Computed values

## CsO₃Cl (R3m, rhombohedral)
GGA-PBEsol results
mean atomic volume: 19.3 Å³/atom
experiment: volume 19.67 Å³/atom (298 K, diffraction)

## NiO2 (P63mc)
PET-OMat-S+D3(BJ) (machine-learned potential) results
remark: without LO-TO splitting
highest phonon wavenumber at q = 0 (without LO–TO splitting): 660 1/cm

## Ba3SSe2 (P-3m1)
vdW-DF3-opt2 results
CBM effective mass: 0.41 m₀

## Au2GeSb (R-3m)
r²SCAN results
electronic DOS in a window of about ±0.2 eV centered on the Fermi energy: 0.421 states/eV per atom
average vF: 11.01 10⁵ m/s
Drude plasma energy ħω_p averaged over directions: 9.039 eV
intraband plasma frequency ωp (E ∥ ab): 9.242 eV
bare c-axis plasma frequency ωp,c: 8.617 eV
direction-averaged resistivity scaling figure of merit (ρ0λ): 8.028 10⁻¹⁶ Ω m²